First-principles data

ordered Sn0.5Ge0.25Si0.25 [Pm]; PBE+D3; volume: 28.7 Å³ per atom
cadmium mercury telluride Cd5HgTe6 [P3m1]; PBEsol; volume: 34.2 Å³ per atom
Fe5Co [P-3m1], -0.8% biaxial strain in the (0001) plane; MACE-MPA-0 (machine-learned potential); volume: 11.6 Å³ per atom
intermetallic AuCuSn2 [R-3], +2% biaxial strain parallel to (0001); PW91; volume: 22.5 Å³ per atom
cobalt molybdenum silicide CoMoSi4 [Cmmm]; PET-OMat-S (machine-learned potential); volume: 13.1 Å³ per atom
lithium antimonide LiSb2 [Cmcm], +1.5% biaxial strain parallel to (100); PET-OMat-S (machine-learned potential); volume: 25.2 Å³ per atom
zinc blende gallium antimonide; CHGNet 0.3.0+D3(BJ) (machine-learned potential); volume: 28.3 Å³ per atom
intermetallic RuCo4Ni2 [Cm], +1.6% biaxial strain parallel to (010); PBEsol; volume: 11.1 Å³ per atom
Al3PAs2 [P3m1], +1.5% biaxial strain parallel to (0001); GFN1-xTB (tight binding); volume: 22.0 Å³ per atom
cadmium zinc chloride Cd2ZnCl6 [P-3m1]; PET-MAD-S 1.6+D3(BJ) (machine-learned potential); volume: 23.5 Å³ per atom
CSiGe [Cm]; PBE; volume: 14.4 Å³ per atom
PbSO3 (lead sulfite) [P21/m]; PBEsol; volume: 14.5 Å³ per atom [observed: volume = 14.77 Å³/atom (diffraction)]